Computed values

formula, space group, case, measured, theory, remark, result
InAlN2, I-42d, "neutral N vacancy, 32-atom cell, from the pure elements", -, DFT (LDA), -, formation energy 3.7 eV
YScInN3, Imm2, "neutral scandium-on-yttrium antisite, 30-atom simulation cell", -, DFT-PBE, -, calculated widest gap near the Fermi level 1.156 eV; calculated gap between filled and empty levels 1.156 eV
LiGaS2 (lithium thiogallate), Pmn2_1, -, -, DFT-PBEsol, -, formation energy -0.9 eV/atom
Sn2GeSeTe2, P3m1, "(11-20) face, film 8.7 angstroms in thickness", -, DFT-PBE, -, calculated band gap 0.7 eV
Ta3Nb3C2B4, P-3m1, "oxygen atom occupying a carbon lattice site, site fraction 1/6", -, DFT-PBEsol, -, density of states within about 0.4 eV of the Fermi level 0.278 states/eV per atom
In4GaSb5, R3m, -, -, DFT-r2SCAN, -, lattice constant a 4.580 Å; lattice constant c 56.10 Å
bcc barium, -, -, "volume = 63.44 Å³/atom (300 K, diffraction)", DFT-PBE, -, volume 64 Å³/atom
chalcopyrite NaPN2, I-42d, -, "a = 4.972, c = 6.976 Å (quoted from Landskron et al.)", DFT-PBEsol, -, lattice constant a 4.966 Å; lattice constant c 7.011 Å
CoCu4, C2/m, -, -, MACE-MPA-0 (machine-learned potential), -, shear modulus (Hill average) 55.40 GPa; Young's modulus (Hill average) 146.9 GPa; Poisson's ratio (Hill average) 0.325
MgNb2O5, Cmcm, "(001) face, film 4.9 angstroms in thickness", -, DFT-PBEsol, -, calculated band gap 1.3 eV
Mg2H2O3, P-3m1, "freestanding sheet, thickness of 2 layers", -, DFT-r2SCAN, -, ionization potential 4.0 eV
β-magnesium chloride, -, "freestanding sheet, number of layers: 1", -, DFT (LDA), -, electron effective mass 0.38 m_e
3R-tungsten disulfide, R3m, "freestanding sheet, thickness of 2 layers", -, vdW-DF, -, electron effective mass 0.34 m_e
Mn2InB2, Cmmm, "(100) face, film 8.6 angstroms in thickness", -, rev-vdW-DF2, doubtful, work function 4.6 eV
Ga4AlPAs4, Imm2, "(100) face, film 6.0 angstroms in thickness", -, DFT-r2SCAN, -, mean distance to the nearest neighbour 2.402 Å; distance between the film's outermost nuclei 4.500 Å; shortest distance between two atoms 2.323 Å
orthorhombic nickel germanide, -, -, -, DFT-r2SCAN, doubtful: it includes the strain energy of another functional's geometry, formation energy -0.3 eV/atom
Cd3ZnHgSeTe4, C222, -, -, DFT-r2SCAN, -, density 6.082 g/cm³; mean distance to the nearest neighbour 2.703 Å; lattice constant a 6.399 Å; lattice constant b 31.81 Å; lattice constant c 6.399 Å; mean distance from Hg to its 4 nearest neighbours 2.839 Å
Pb2SSe, R-3m, "(10-10) face, film 6.1 angstroms in thickness", -, DFT-PBEsol, -, surface energy 0.5 J/m2
β-diniobium carbide, P-31m, -, "Nb2C (phase not stated): formation enthalpy = -45.4 kcal/mol, or -0.656 eV/atom (298 K)", PET-MAD-S 1.6 (machine-learned potential), -, formation energy -0.6 eV/atom
MgZnGe4O10, Amm2, -, -, DFT-PBE, -, calculated widest gap near the Fermi level 1.655 eV; calculated gap between filled and empty levels 1.655 eV
chalcopyrite magnesium silicon nitride, -, "(110) face, film 4.9 angstroms in thickness", "bulk MgSiN2 (wurtzite-type superstructure, orthorhombic, Pna21): band gap = 5.6 eV (powder, X-ray absorption and emission spectroscopy)", PBE0@PBE, -, calculated band gap 4.0 eV
ε-indium monoselenide, P-6m2, "freestanding sheet, thickness of 2 layers", -, PBE+D3(BJ), -, cleavage energy 0.3 J/m2
SnSiO4, P2, "nitrogen atom occupying an oxygen lattice site (site 2 of 6), 8.33% N-doped", -, DFT-PBE, -, net spin moment of the cell 1 μB
Sn4Te3S, Pm-3m, -, -, PET-OMat-S (machine-learned potential), doubtful: the cell and its end members may not have kept one structure, energy of mixing from SnTe and SnS in the Fm-3m structure 57.77 meV/atom